First-principles data

[r²SCAN] RbTiCl₃ (P6₃/mmc): enthalpy of formation = -2.03 eV atom⁻¹; vs measured: RbTiCl3 (phase not stated): formation enthalpy = -246.6 kcal/mol
[r²SCAN] BaRuOsO6 (P2/m): net magnetization = 0.00 μB per atom
[r²SCAN] KCu₄MgV₃O₁₃ (P2₁/m): net magnetization = 0.00 μB per atom
[r²SCAN] tetragonal Ag₂HgI₄: net magnetization = 0.00 μB per atom
[r²SCAN] Li5CuO3 (Cccm): mean atomic volume = 8.8 A^3/atom
[r²SCAN] VMo2N3 (P63/mmc): mean atomic volume = 9.7 A^3/atom
[HSE06] CsN₅ (Cm): calculated E_gap = 7.61 eV
[r2SCAN+rVV10] PbIBr (Pnma): calculated E_gap = 2.84 eV
[r2SCANh] SrAgSF (P4/nmm): enthalpy of formation = -2.30 eV atom⁻¹
[r²SCAN] quadruple perovskite YCu₃Fe₄O₁₂ (Im3̄): maximum local magnetic moment = 3.35 μB, net magnetization = 0.84 T, magnitude of the spin polarization at the Fermi level = 83 %, energy advantage of parallel spin alignment over the best alternative arrangement = 17 meV per magnetic atom
[PBE] Na3BiO4 (P2/c): mean atomic volume = 13.7 A^3/atom; vs measured: volume = 13.08 Å³/atom (diffraction)
[PBEsol] Na₃Sr(SO₄)₂F (Fmm2): net magnetization = 0.00 μB per atom
[PBEsol] Pr2Lu4O9 (Cm): mean atomic volume = 13.8 A^3/atom
[r2SCAN+rVV10] RbF·2H2O (I4mm): net magnetization = 0.00 μB per atom
[r2SCAN+U+rVV10] CrSbO4 (Cmmm): enthalpy of formation = -2.00 eV atom⁻¹
[r²SCAN] LaF₄ (P6̄): D_calc = 5.07 g cm⁻³, energy above the lowest-energy combination of other phases = 67 meV/atom, crystal binding energy relative to isolated atoms = 5.04 eV atom⁻¹
[r²SCAN] LiW3Se3 (Pmna): enthalpy of formation = -0.51 eV atom⁻¹
[HSE06] ferroelectric orthorhombic HfO₂: calculated lowest direct bandgap = 6.35 eV, D_calc = 10.46 g cm⁻³, energy above the lowest-energy combination of other phases = 24 meV/atom; vs measured: HfO2 (phase not stated): smallest direct gap = 5.9 eV; HfO2 (tetragonal, P42/nmc): density = 10010 kg/m³, or 10.01 g/cm³
[r²SCAN] SrIr2Ga3 (P6/mmm): mean atomic volume = 18.3 A^3/atom
[r2SCAN+U] NaFeO₂ (Cmc2₁): maximum local magnetic moment = 3.67 μB, net magnetization = 0.00 T, energy advantage of parallel spin alignment over the best alternative arrangement = -266.3 meV per magnetic atom; vs measured: NaFeO2 (R-3m): saturation moment per atom = 1.25 μB (in a saturating field, pulsed-field magnetization to 25 T); NaFeO2 (β, Pna21): ordered moment = 4.2 μB (for Fe, 290 K)
[r²SCAN] YRu₃Si₂ (Imma): maximum local magnetic moment = 0.39 μB, net magnetization = 0.11 T, magnitude of the spin polarization at the Fermi level = 26 %, energy advantage of parallel spin alignment over the best alternative arrangement = 2 meV per magnetic atom
[r²SCAN] Fe8N7 (R3m): maximum local magnetic moment = 3.21 μB, net magnetization = 0.00 T, magnitude of the spin polarization at the Fermi level = 0.0 %
[r2SCAN+rVV10] Rb₂Cu₃O₄ (R3̄m): mean atomic volume = 16.2 A^3/atom
[r²SCAN] Na₂VSiO₅ (P4/nmm): D_calc = 3.26 g cm⁻³, energy above the lowest-energy combination of other phases = -6 meV/atom, crystal binding energy relative to isolated atoms = 5.48 eV atom⁻¹